{"compound": "ZnAuScO4", "space_group": "R3m, No. 160", "method": "PBEsol", "energy of formation [eV/atom]": -1.57}
{"compound": "Li3Cd", "space_group": "Fm-3m, No. 225", "system": "+1.5% uniaxial strain along [111]", "method": "LDA", "energy relative to the unstrained cell [meV/atom]": 0.661, "uniaxial stress, positive in tension [GPa]": 0.854}
{"compound": "Be3ZnO4", "space_group": "Amm2", "method": "r²SCAN", "mean electron mass [m_e]": 0.47}
{"compound": "Mn3PO7", "space_group": "R3m, No. 160", "method": "r²SCAN", "volume [Å³/atom]": 11.6}
{"compound": "CsF", "space_group": "F-43m, No. 216", "method": "PBEsol", "shear modulus (Hill average) [GPa]": 2.18, "Young's modulus (Hill average) [GPa]": 6.29, "energy relative to the rocksalt structure [meV/atom]": 64.34, "Poisson's ratio (Hill average)": 0.440, "longitudinal speed of sound in a polycrystal [km/s]": 2.352, "experiment": "CsF (NaCl structure, Fm-3m): shear modulus = 9.61 GPa (polycrystal, 298 K, Voigt-Reuss-Hill average of single-crystal constants, from single-crystal elastic constants), Young's modulus = 25.41 GPa (polycrystal, 298 K, Voigt-Reuss-Hill average of single-crystal constants, from single-crystal elastic constants), Poisson's ratio = 0.323 (polycrystal, 298 K, Voigt-Reuss-Hill average of single-crystal constants, from single-crystal elastic constants)"}
{"compound": "Al2O3", "space_group": "Fdd2, No. 43", "method": "PET-OMAD-S (machine-learned potential)", "volume [Å³/atom]": 8.4, "experiment": "Al2O3 (R-3c): volume = 8.47 Å³/atom (diffraction)"}
{"compound": "ordered NiSe0.5S0.5", "space_group": "P-6m2, No. 187", "method": "PBE", "volume [Å³/atom]": 14.5}
{"compound": "La2ScRuO6", "space_group": "P4/mmm, No. 123", "system": "at 3 GPa", "method": "PBEsol", "density of states within about 0.2 eV of the Fermi level [states/eV per atom]": 0.339}
{"compound": "HfZrSnS6", "space_group": "P3m1, No. 156", "method": "HSE06@PBE", "calculated smallest direct gap [eV]": 2.506}
{"compound": "ordered Cd0.5Zn0.5GeO3", "space_group": "R3, No. 146", "method": "PBE", "mean electron mass [m_e]": 0.19}
{"compound": "Pt6InBi", "space_group": "P4/mmm, No. 123", "system": "+0.75% uniaxial strain along [001]", "method": "PBE", "density of states within about 0.2 eV of the Fermi level [states/eV per atom]": 0.435, "energy relative to the unstrained cell [meV/atom]": 0.237, "uniaxial stress, positive in tension [GPa]": 0.741}
{"compound": "Hg2Zn2SSe3", "space_group": "Pm", "method": "r²SCAN", "density [g/cm³]": 6.601, "mean distance to the nearest neighbour [Å]": 2.456, "lattice constant a [Å]": 6.833, "lattice constant b [Å]": 4.125, "lattice constant c [Å]": 7.147, "β of the conventional cell [°]": 90.04}
{"compound": "Ba3Co2Si4O14", "space_group": "C2, No. 5", "method": "r²SCAN", "largest spin moment on one atom [μB]": 2.980}
{"compound": "ZrSiO4", "space_group": "Cmmm, No. 65", "method": "B3LYP", "calculated band gap [eV]": 3.49, "experiment": "ZrSiO4 (I41/amd): band gap = 7.1 eV (estimate from synchrotron-excited luminescence spectra)"}
{"compound": "wurtzite AlSb", "system": "started as wurtzite", "method": "LDA", "remark": "doubtful: it includes the strain energy of another functional's geometry", "energy relative to the rocksalt structure [meV/atom]": -139.1}
{"compound": "Sn2ZrGeS4Se4", "space_group": "C2, No. 5", "method": "r²SCAN", "mean distance from the Zr site to its 4 nearest neighbours [Å]": 2.486}